HSE06 hybrid DFT predicts that trigonal Zr2SeTe3 [P3m1] (on the lattice of Mo2SeTe3) has a calculated band gap of 0.00 eV.
PBE+D3(BJ) predicts that trigonal LiAlO2 [P3m1] has a calculated band gap of 2.10 eV.
r2SCAN meta-GGA predicts that hexagonal GdAuIn [P-62m] (+4.5% shear strain between [11-20] and [0001]) has a calculated band gap of 0.00 eV.
revPBE gives a sheet of SnPbSSe (+1.5% biaxial strain in its plane) a calculated band gap of 1.43 eV.
DFT-LDA gives Sn3ZnO4 [R3m] (at 1 GPa) a calculated band gap of 1.08 eV.
HSEsol gives monoclinic ScGa2AlN4 [Pm] a calculated band gap of 3.76 eV.
HSE06 hybrid DFT predicts that cubic In2Se [Pn-3m] has a calculated band gap of 0.00 eV.
AM05 predicts that orthorhombic SnSi5Ge6 [Pmm2] has a calculated band gap of 0.26 eV.
HSE06+D3(BJ) predicts that orthorhombic In3AlP4 [Amm2] has a calculated band gap of 1.78 eV. In experiments on In3AlP4 (alloy, P63mc), the band gap is 2.05 eV (nanostructure, 300 K, cathodoluminescence).
HSE06@PBE predicts that monoclinic PbS2O5 [P21/c] (+2% biaxial strain in the (001) plane) has a calculated band gap of 4.96 eV.
HSE06@PBE predicts that zinc-blende ZnSe [F-43m] (+2.4% uniaxial strain along [110]) has a calculated band gap of 2.25 eV. Measurements on unstrained ZnSe (zincblende, F-43m) find a band gap of 2.67 eV.
r2SCAN meta-GGA gives rhombohedral GaAlSbAs [R3m] a calculated band gap of 0.80 eV.
DFT (PBE) gives trigonal Hf5NbN6 [P-3m1] (-0.5% biaxial strain in the (0001) plane) a calculated band gap of 0.00 eV.
HSE06 hybrid DFT gives a two-dimensional crystal of Sn2BiNbO6 (+0.8% biaxial strain in its plane) a calculated band gap of 3.74 eV.
r2SCAN meta-GGA gives orthorhombic Ti3HfCN3 [Amm2] (+2.25% biaxial strain in the (100) plane) a calculated band gap of 0.00 eV.
optB86b-vdW gives orthorhombic PtNiSi2 [Pmc21] a calculated band gap of 0.00 eV.